Simulation summary

* Mg2AsI [R3m], (11-20) surface, 4.5 Å film: HSE06@PBE computed smallest direct gap 2.860 eV
* tetragonal Ba2TiRuO6 [#123]: MACE-MPA-0 (machine-learned potential) K0 163 GPa
* trigonal ordered MoSSe0.5Te0.5 [#156], Mo-site Al (site 4 of 4), site fraction 1/12: PET-OMat-S (machine-learned potential) (remark: doubtful: it includes the strain energy of another functional's geometry) energy of substitution 1.99 eV
* fluorite-type AuGa2(110), 4.4 Å thick film: GGA-PBE vacuum work function 4.32 eV
* rock-salt CsCl(001) [#225], 3.4 Å thick film: PET-OMAD-S (machine-learned potential) surface energy per unit area 0.10 J m-2
* TiMoS2Se2 [P3m1], Cl substituting for S (next to 3 Mo), 1 in 8: PET-MAD-S 1.6 (machine-learned potential) (remark: doubtful: it includes the strain energy of another functional's geometry) energy of substitution 0.37 eV
* Pt2Ni5 [R-3m]: PET-OMat-S (machine-learned potential) K0 214 GPa
* BaLaAl2Si2 [P6/mmm], neutral Si vacancy, 36-atom cell: GGA-PBEsol mean outward relaxation of the nearest neighbours around the defect 0.123 angstrom, max. displacement of host atoms 0.135 angstrom
* GeS [R3m], (11-20) surface, 22.6 Å film: HSE computed smallest direct gap 0.988 eV [experimental value: bulk GeS (Pnma): smallest direct gap = 1.59 eV (single crystal, 295 K, photoreflectance)]
* CuAg3SO [R3m]: MACE-MPA-0 (machine-learned potential) modulus of rigidity (Hill average) 5.20 GPa, polycrystalline Young's modulus (Hill) 15.17 GPa, max. Γ phonon freq. (computed cell) 546.8 cm⁻¹, alloy formation enthalpy from the P-43m parent compounds Ag4SO and Cu4SO -10.39 meV atom⁻¹, VRH Poisson's ratio 0.458, longitudinal sound speed in the polycrystalline material 3.414 km s⁻¹
* 2H-WSe2, neutral F interstitial, +2.4% biaxial strain in the (0001) plane, 24-atom supercell: GFN1-xTB (tight binding) computed widest band gap in the vicinity of the Fermi level 0.871 eV, computed HOMO-LUMO gap 0.000 eV [experimental value: undoped WSe2 (2H, P63/mmc): band gap = 1.2 eV (bulk, indirect)]
* ordered CrCl1.5Br1.5, 2D slab: GGA-PBE (remark: doubtful) average electron effective mass 8.71 m0
* rhombohedral Cr2O3 [#167], O-site P, site fraction 1/24: GGA-PBEsol total magnetic moment per cell 1 Bohr magnetons, maximum atom-resolved spin moment 2.184 Bohr magnetons
* NiSi2P3 [Imm2], (010) surface, 11.1 Å film: GGA-PBEsol surface energy per unit area 0.94 J m-2
* trigonal Si5C3 [#156]: MACE-MPA-0 (machine-learned potential) cell volume per atom 12.2 Å3/atom
* hexagonal MoTaTe4 [#187], neutral Te monovacancy (next to 3 Mo), 24-atom supercell, referenced to the pure elements: revPBE (remark: doubtful: it includes the strain energy of another functional's geometry) formation enthalpy 2.61 eV
* monoclinic ordered HfTi0.5Zr1.5N2 [#8]: GGA-PBEsol average distance between Hf and its 3 nearest neighbours 2.223 angstrom, average distance between Ti and its 3 nearest neighbours 2.073 angstrom
* rhombohedral PbCdSeTe(11-20) [#160], 4.4 Å thick film: WC ionisation energy 5.27 eV
* monoclinic HfVTe4 [#10], vanadium-site Bi, site fraction 1/4: vdW-DF-cx (remark: doubtful: it includes the strain energy of another functional's geometry) energy of substitution 1.20 eV
* wurtzite MgO [#186], neutral O interstitial, 36-site supercell, μ_Mg at the Mg-rich limit: r²SCAN (remark: doubtful: it includes the strain energy of another functional's geometry) formation enthalpy 7.04 eV
* MgCdHgO3 [Cm]: GGA-PBEsol E_form -1.30 eV/atom
* cubic InN(110), 10.6 Å thick film: MS2 EA 4.79 eV [experimental value: InN (P63mc): electron affinity = 5.8 eV (approximate value)]
* trigonal NiSi2(11-20) [#164], 7.1 Å thick film: GGA-PBEsol mean nearest-neighbour (NN) spacing 2.270 angstrom, vertical distance between the film's topmost and bottommost nuclei 5.477 angstrom, separation of the closest pair of atoms 2.200 angstrom
* orthorhombic TiMo2CrB4 [#38], neutral N interstitial, 24-atom supercell, referenced to the pure elements: PET-OMat-S (machine-learned potential) formation enthalpy 1.94 eV
* Al2Cu, slab model of the (100) surface, ~9 Å thick, outermost Al replaced by Co: GGA-PBE (remark: doubtful) spin polarization near the Fermi level -34.88 %
* Na2BiSbO4 [C2], (100) surface, 11.8 Å film: PBE+D3 (remark: doubtful: it includes the strain energy of another functional's geometry) surface energy per unit area 0.65 J m-2
* phenacite-type Ge3N4: DFT-LDA E_form -0.47 eV/atom [experimental value: Ge3N4 (phase not stated): formation enthalpy = -61.9 kJ/mol (298 K)]
* HfTiO4 [P21212], (010) surface, 10.1 Å film: r²SCAN mean nearest-neighbour (NN) spacing 1.895 angstrom, vertical distance between the film's topmost and bottommost nuclei 9.277 angstrom, separation of the closest pair of atoms 1.806 angstrom
* monoclinic Ga5N2As3 [#5]: GGA-PBEsol E_form -0.28 eV/atom
* orthorhombic Fe2Cu4PtNi [#38]: GGA-PBEsol E_form 0.05 eV/atom
* cubic CuAg3Br4 [#215]: GGA-PBE K0 31 GPa
* CaHBr [P4/nmm]: HSE06@PBE computed smallest direct gap 5.316 eV